First-principles data

| crystal | space group | system | method | remark | V/N [Å3/atom] | lab value |
|---|---|---|---|---|---|---|
| triclinic IBrCl2 | #2 | - | r2SCAN+D4 | - | 32.1 | - |
| trigonal Bi2Te3 (bismuth telluride) | #164 | - | GFN1-xTB (tight binding) | - | 30.1 | Bi2Te3 (R-3m): volume 33.87 Å³/atom (diffraction) |
| monoclinic Ge3Si3C2 | #6 | - | GGA-PBEsol | - | 16.1 | - |
| orthorhombic Y3InS6 | #36 | - | HSE | - | 23.5 | - |
| monoclinic HfZrTi2S4Se4 | #12 | P = 2 GPa | PET-MAD-S 1.6+D3(BJ) (machine-learned potential) | - | 21.0 | - |
| trigonal Nb2MoSe2Te4 | #156 | - | rev-vdW-DF2 | - | 25.2 | - |
| wurtz-kesterite Ag2ZnSiS4 | - | +1.5% [001] uniaxial strain | HSE | - | 21.2 | - |
| hexagonal AgCu7 | #187 | - | r²SCAN | - | 13.5 | - |
| FeRu3 | I4/mmm | - | r²SCAN | not the ground state | 13.2 | - |
| tetragonal SnSi4 | #119 | under biaxial strain of +1% in the (001) plane | GGA-PBEsol | - | 22.8 | - |
| orthorhombic TaTiNb5Pd | #71 | - | r²SCAN | - | 17.3 | - |
| Fe3Sn2 | R-3m | +1% uniaxial strain along [0001] | PET-OMat-S (machine-learned potential) | - | 16.4 | - |
| monoclinic C5H5FBrN | #11 | P = 6 GPa | r2SCAN+D4 | - | 9.3 | - |
| tetragonal Ti2TaVN2 | #99 | - | r2SCAN+rVV10 | - | 11.9 | - |
| tetragonal Au7Ni | #139 | - | GGA-PBEsol | - | 16.2 | - |
| trigonal LuCuP2Se6 | #163 | - | rev-vdW-DF2 | - | 23.9 | - |
| cubic SnTe2 (tin ditelluride) | #205 | - | AM05 | - | 35.4 | - |
| orthorhombic V5Ge | #65 | - | BEEF-vdW | - | 13.5 | - |
| monoclinic C6H9AlF3NO | #14 | - | SevenNet-l3i5+D3(BJ) (machine-learned potential) | - | 9.7 | - |
| rhombohedral Mg3Zn4STe6 | #160 | - | r²SCAN | - | 29.1 | - |
| cubic MgHfCu4 | #216 | - | PET-OMAD-S (machine-learned potential) | - | 13.9 | - |
| La2Sb2O4I3Br | I4mm | - | MACE-MPA-0+D3(BJ) (machine-learned potential) | - | 24.0 | - |
| tetragonal CrMn8 | #139 | - | GGA-PBEsol | - | 10.5 | - |
| tetragonal CoNi5 | #123 | under biaxial strain of +0.5% in the (001) plane | r²SCAN | - | 10.6 | - |
| cubic ZrAgF6 | #225 | - | SevenNet-l3i5 (machine-learned potential) | - | 19.4 | - |
| triclinic Cd2HgZnS4 | #1 | - | Stillinger-Weber (force field) | - | 23.6 | - |
| tetragonal Mn2Ir4InAl | #123 | - | r²SCAN | - | 14.5 | - |
| cubic Cs6TeSO8F2 | #216 | under biaxial strain of -1.5% in the (111) plane | GGA-PBEsol | - | 23.7 | - |
| monoclinic Ga6AlInAs7Sb | #8 | -0.5% [001] uniaxial strain | GFN1-xTB (tight binding) | - | 24.3 | - |
| Al3GaS4Te2 | Cm | - | GGA-PBEsol | - | 25.0 | - |
| orthorhombic Sc4SbS2 | #63 | under biaxial strain of -1.5% in the (001) plane | r²SCAN | - | 20.1 | - |
| orthorhombic Rb2K2Mg2SnSi | #38 | - | GGA-PBEsol | - | 37.6 | - |